First-principles data

In6MoO12 [#148] by PET-OMAD-S (machine-learned potential) -> shear modulus (Hill average) 64.80 GPa, Young's modulus (Hill average) 171.0 GPa, elastic constant C11 230.1 GPa, elastic constant C12 113.9 GPa, elastic constant C13 116.0 GPa, elastic constant C33 271.5 GPa
TiC [#225], on the lattice of VC by PET-MAD-S 1.6 (machine-learned potential) -> shear modulus (Hill average) 236.2 GPa, Young's modulus (Hill average) 586.3 GPa, elastic constant C11 829.5 GPa, elastic constant C12 151.9 GPa, elastic constant C44 184.8 GPa, Poisson's ratio (Hill average) 0.241; vs experiment: unstrained TiC (Fm-3m): Young's modulus 460 GPa (sound velocity), C44 178.8 GPa, Poisson's ratio 0.19 (bulk value); unstrained TiC (NaCl structure, Fm-3m): C11 500 GPa; unstrained TiC (cubic, Fm-3m): shear modulus 182 GPa (polycrystal, 293 K, isotropic average from single-crystal data), C12 113 GPa (single crystal, 298 K)
hexagonal-diamond Ge by GFN1-xTB (tight binding) -> shear modulus (Hill average) 31.55 GPa, Young's modulus (Hill average) 82.28 GPa, elastic constant C11 115.8 GPa, elastic constant C12 54.57 GPa, elastic constant C13 40.20 GPa, elastic constant C33 128.1 GPa; vs experiment: Ge (Fd-3m): shear modulus 55 GPa (polycrystal, 298 K), Young's modulus 128 GPa
WGeTi [#12] by MACE-MPA-0 (machine-learned potential) (remark: doubtful) -> shear modulus (Hill average) 46.86 GPa, Young's modulus (Hill average) 129.4 GPa, Poisson's ratio (Hill average) 0.381, longitudinal speed of sound in a polycrystal 4.831 km/s, transverse speed of sound in a polycrystal 2.121 km/s, elastic Debye temperature 281.9 K
MoFe2Al [#139] by EAM (force field) (remark: doubtful) -> shear modulus (Hill average) 55.03 GPa, Young's modulus (Hill average) 146.7 GPa, Poisson's ratio (Hill average) 0.333, longitudinal speed of sound in a polycrystal 5.556 km/s, transverse speed of sound in a polycrystal 2.779 km/s, elastic Debye temperature 388.2 K
Fe3NiSb4 [P2/m] by SevenNet-l3i5 (machine-learned potential) -> shear modulus (Hill average) 41.12 GPa, Young's modulus (Hill average) 110.4 GPa, Poisson's ratio (Hill average) 0.342, longitudinal speed of sound in a polycrystal 4.448 km/s, transverse speed of sound in a polycrystal 2.181 km/s, elastic Debye temperature 282.9 K
Ti3Mo3C2N4 [P-3m1] by PET-MAD-S 1.6 (machine-learned potential) -> shear modulus (Hill average) 172.6 GPa, Young's modulus (Hill average) 429.5 GPa, elastic constant C11 468.5 GPa, elastic constant C12 136.1 GPa, elastic constant C13 188.3 GPa, elastic constant C33 582.7 GPa
t-ZrO2 by PET-OMat-S (machine-learned potential) -> shear modulus (Hill average) 58.32 GPa, Young's modulus (Hill average) 156.9 GPa, elastic constant C11 348.4 GPa, elastic constant C12 207.1 GPa, elastic constant C13 55.63 GPa, elastic constant C33 256.0 GPa; vs experiment: Young's modulus 200 GPa (tetragonal (Y-TZP), ceramic, yttria-stabilised); ZrO2 (monoclinic, P21/c): shear modulus 97 GPa (polycrystal, extrapolated to zero porosity)